Simulation summary

According to MACE-MPA-0 (machine-learned potential), CV2 in P-3m1 (+5.4% shear strain between [0001] and [1-100]) (remark: without LO-TO splitting) has a highest Γ-point phonon frequency of 562 cm^-1.

At the MACE-MPA-0 (machine-learned potential) level, ZnMg₂SSeTe in C2, #5 shows a polycrystalline shear modulus in the Voigt-Reuss-Hill approximation of 18.46 GPa, a Young's modulus (Voigt–Reuss–Hill average) of 48.94 GPa, a highest zone-center phonon frequency of the computed cell of 298.6 cm^-1, a ΔH_mix relative to Mg₃SSeTe (Imm2) and Zn₃SSeTe (Imm2) of -2.974 meV per atom, a ν (Hill average) of 0.325 and a longitudinal wave speed c_L in a polycrystal of 4.433 km/s.

At the r2SCAN level, tetragonal rutile VO₂ (-1% uniaxial deformation along [110]) shows a lattice parameter a of 4.517 Å, a c-axis length of 2.840 Å, a volumetric mass density of 4.755 g/cc, a mean NN distance of 1.908 Å, a distance from oxygen to the closest atom in its first coordination shell of 1.905 Å and a first-shell O bond distance (max.) of 1.927 Å. Measurements on unstrained VO2 (C4 (rutile type), P42/mnm) find a density of 4.65 g/cm³. Measurements on unstrained VO2 (P42/mnm) find a = 4.517, c = 2.872 Å (diffraction).

According to BEEF-vdW, ZrHfN₂O in I4mm, #107 (+1% uniaxial deformation along [110]) has an average volume per atom of 17.9 Å³ per atom.

At the HISS level, PdMgSrGe₂ in F222, #22 shows an average volume per atom of 20.7 Å³ per atom.

At the PET-OMat-S (machine-learned potential) level, Co₄Mn₃Ge in I4/mmm, #139 (under biaxial strain of -0.8% in the (100) plane) shows a minimum optical phonon frequency ω_min at the Γ point (imaginary modes negative) of 163.8 cm^-1.

At the r2SCAN level, CsKNa2Te2 in P4mm (-1.2% biaxial strain in the (110) plane) shows an average volume per atom of 37.6 Å³ per atom.

At the r2SCAN-L level, FeCd2Ag in P4/mmm (+3% biaxial strain in the (001) plane) shows a calculated bandgap energy of 0.00 eV.